Mn$_{5}$Fe$_{2}$Ni$_{3}$ in P4/mmm | r2SCAN (remark: doubtful: it relaxed to a cell whose proportions differ from the given one's by over 8%) | density of states within about 0.2 eV of the Fermi level 0.452 states/eV per atom | spin polarisation near the Fermi level -43.96 % | largest spin moment on one atom 3.754 μB
AlGa$_{3}$TeS$_{2}$Se in Cm | r2SCAN+D3(BJ) (remark: doubtful: it includes the strain energy of another functional's geometry) | formation energy -0.69 eV per atom
Fe$_{4}$Ir$_{2}$GaGe in P-4m2 | PBEsol | lattice constant a 4.137 Å | lattice constant c 5.842 Å
Ba$_{3}$CaAu in R-3m, Na$_{Ca}$, 1 in 7 | HISS | density of states within about 0.4 eV of the Fermi level 1.022 states/eV per atom
Cu$_{14}$ZnGe in Amm2, V$_{Cu}^{0}$ (site 1 of 7), 48-atom cell | HSE06 | density of states within about 0.4 eV of the Fermi level 0.237 states/eV per atom
fluorite-type AuAl$_{2}$, Mg$_{Al}$, 1 in 32 | SG4 (remark: doubtful) | substitution energy 0.10 eV
La$_{2}$Cu$_{3}$Ga$_{4}$Ge in P-4m2, Ge$_{Cu}^{0}$ (4-fold site), 40-atom cell, from the pure elements | rMS-RPBEl (remark: doubtful: it includes the strain energy of another functional's geometry) | formation energy -0.18 eV
double perovskite Sr2AlTaO6 in Fm-3m, H substituting for O, 1 in 24 | r2SCAN | substitution energy 6.39 eV
Mn2Co4ZnIn in P4/mmm | PBEsol | density of states within about 0.4 eV of the Fermi level 1.129 states/eV per atom | spin polarisation near the Fermi level 29.03 % | largest spin moment on one atom 2.869 μB | magnetocrystalline anisotropy (positive for an easy axis) 0.007 meV/atom | magnetocrystalline anisotropy per volume (positive for an easy axis) 0.099 MJ/m³ | orbital moment of the most magnetic element 0.018 μB
WMn$_{2}$Al in Fm-3m, (1 1 0) slab, 4.1 Å film | LDA | work function 4.79 eV
Pd$_{3}$Ga in P6$_{3}$/mmc | r2SCAN | volume 14.7 Å³ per atom
YScAg$_{4}$ in P4/mmm, (1 1 0) slab, 10.1 Å film | LDA | work function 4.04 eV
BaZn$_{2}$ in Imma, (1 1 0) slab, 4.2 Å film | HISS (remark: doubtful: it includes the strain energy of another functional's geometry) | surface energy 0.49 J/m²
Hf$_{2}$STe$_{3}$ in Pm, Sb$_{Te}$ (site 2 of 3), 1 in 12 | rVV10 | density of states within about 0.4 eV of the Fermi level 0.293 states/eV per atom
LaAgSeTe in P2$_{1}$/c, S$_{Te}$, 1 in 8 | PBEsol | calculated widest gap near the Fermi level 0.612 eV | calculated gap between filled and empty levels 0.612 eV
MgZnGa in C2/m, (110) surface, 11.1 Å film | LDA (remark: doubtful: it includes the strain energy of another functional's geometry) | surface energy 1.10 J/m²
Ba$_{2}$CuWO$_{6}$ in I4/mmm, N$_{O}$ (5-fold site), 1 in 24 | r2SCAN | calculated widest gap near the Fermi level 1.140 eV | calculated gap between filled and empty levels 0.000 eV
beta-SeO$_{2}$, Cu$_{Se}$ (site 1 of 2), 1 in 16 | r2SCAN+D3(BJ)-ATM (remark: doubtful: the cell's symmetry or starting geometry may have kept it from a lower structure) | substitution energy 3.03 eV
Hf$_{4}$CuP in P4/mcc, (1 0 1) slab, 8.1 Å film | optB86b-vdW (remark: doubtful: it includes the strain energy of another functional's geometry) | surface energy 2.10 J/m²
Hg$_{2}$SO$_{4}$ in P2/c | r2SCAN+D3(BJ) | formation energy -1.10 eV per atom [observed: formation enthalpy -741.99 kJ/mol (298 K)]
NbMoSe$_{4}$ in C2/m, two-dimensional (2D) nanosheet, 1 layer | HSE06+D3(BJ) | calculated band gap 0.00 eV
Ta$_{2}$VFe$_{3}$ in P6$_{3}$/mmc, v$_{Fe}^{0}$, 36-atom cell, from the pure elements | vdW-DF2 (remark: doubtful: it includes the strain energy of another functional's geometry) | formation energy 1.77 eV
D019 Ti3In in P63/mmc | r2SCAN+D3(BJ) | density of states within about 0.4 eV of the Fermi level 1.091 states/eV per atom
Fe$_{2}$CoPd$_{9}$ in P4/mmm, Pt$_{Pd}$ (site 1 of 4), 1 in 36 | r2SCAN | lattice constant a 3.847 Å | lattice constant c 11.64 Å | mean distance from the doped site to its 12 nearest neighbours 2.730 Å | change in volume per atom 0.025 %
GdPdTl in P-62m | PBEsol | net magnetic moment 2.39 μB per atom
Bi2TeO5 in Aem2, Zr substituting for Bi (3-fold site), 1 in 8 | HSE06+D3(BJ) | calculated widest gap near the Fermi level 2.815 eV | calculated gap between filled and empty levels 0.000 eV [observed: undoped Bi2TeO5 (Aem2): band gap 3.21 eV]
HfZrTi$_{2}$S$_{8}$ in P-1 | rVV10 | shear modulus (Hill average) 26.19 GPa | Young's modulus (Hill average) 64.81 GPa | highest zone-centre vibration of the computed cell 334.6 cm⁻¹ | Poisson's ratio (Hill average) 0.237
RhCu$_{4}$Al$_{5}$ in P4/m, (1 1 0) slab, 13.9 Å film | HISS | work function 4.21 eV
Ag$_{3}$Te in Pm-3m, (3 1 1) slab, 7.7 Å film | MS-PBEl (remark: doubtful: it includes the strain energy of another functional's geometry) | surface energy 0.24 J/m²
CaHI, two-dimensional (2D) nanosheet | HSE12 | electron affinity 2.18 eV
Ca$_{6}$Si$_{2}$SO in C2/m | MACE-MPA-0+D3(BJ) (machine-learned potential) | volume 23.5 Å³ per atom
Rh$_{4}$InSn$_{6}$ in I-42m, (1 0 0) slab, 10.3 Å film | HISS | work function 4.53 eV